| compound | symmetry | system | functional | remark | theoretical E_g (direct) [eV] | expt. |
|---|---|---|---|---|---|---|
| Rb2SnI6 | Fm-3m | +1.2% biaxial strain in the (001) plane | HSE06 | - | 0.912 | - |
| ordered Mg0.5Cd0.5S0.5Se0.5 | P3m1 | -2.4% isotropic strain within the (10-10) plane | WC | - | 1.216 | - |
| hexagonal Li3Sb | P6_3/mmc | - | WC | - | 1.738 | Li3Sb (Fm-3m): smallest direct gap = 3.1 eV (film, optical) |
| MoSeS | P-3m1 | +3.6% biaxial strain parallel to (0001), zero out-of-plane strain | HSE06 | - | 1.790 | - |
| CoAsP | P21 | - | GW (G0W0 from PBE) | - | 0.913 | - |
| AgO4I | I-42m | +0.5% isotropic strain within the (001) plane | HSE06 | - | 2.319 | - |
| ordered Cd0.25Zn0.75S | P3m1 | - | HSE06@PBE | - | 2.488 | Cd0.25Zn0.75S (alloy, P63mc): band gap = 3.2 eV (film, optical absorption) |
| vacancy-ordered double perovskite Cs2TeCl6 | Fm-3m | +2% biaxial strain in the (001) plane | HSE06@PBE | - | 3.671 | - |
| SnSi2Ge3 | Imm2 | - | PBEsol+SOC | doubtful: the gap is so narrow that the bands may be crossed or inverted | 0.502 | - |
| ordered Hg0.25Zn0.75S | P3m1 | strained +3.38% in shear between [1-100] and [11-20] | mBJ | - | 1.858 | - |
| BiTaCl8 | P2 | - | HSE06@PBE | - | 3.487 | - |
| FeSi-type RuGe | - | +2% isotropic strain within the (111) plane | GW (G0W0 from PBE) | doubtful: the step to a band edge, which was taken from another method's bands, may not hold here | 0.291 | unstrained RuGe (B20 cubic, P213): band gap = 0.15 eV (ceramic, electrical resistivity) |
| Zr2GeO6 | P-3m1 | - | PBE | - | 2.254 | - |
| ferroelectric NaNO2 | - | - | rSCAN | - | 2.987 | optical gap = 3.14 eV (single crystal, 298 K, approximate, optical absorption edge) |
| ordered CsTa0.5Nb0.5O3 | Pmm2 | -1.2% isotropic strain within the (001) plane | r2SCAN | - | 2.980 | - |
| HfSnO4 | Cmmm | -1.5% isotropic strain within the (001) plane | HSE06@PBE | - | 4.311 | - |
| Li2TaAsO6 | R-3 | - | PBE | - | 3.157 | - |
| Sr2BN2Br | R-3m | -1% biaxial strain in the (0001) plane | r2SCANh | - | 4.167 | - |
| monoclinic NaOH | - | -2% [100] uniaxial strain | PBE+D3(BJ) | - | 2.931 | - |
| CsHClF | Ima2 | -0.5% isotropic strain within the (010) plane | HSE06@PBE | - | 6.650 | - |
| SrMg2As2 | P-3m1 | - | HSE06 | - | 2.322 | - |
| Cs4ZnCl6 | Im-3m | pressurized to 4.5 GPa | WC | - | 4.138 | - |
| ZrPtS4 | P2/m | -3% biaxial strain parallel to (100), zero out-of-plane strain | GW (G0W0 from PBEsol) | - | 1.023 | - |
| NaLaSn2O6 | Fm-3m | - | GW (G0W0 from PBE) | - | 3.175 | - |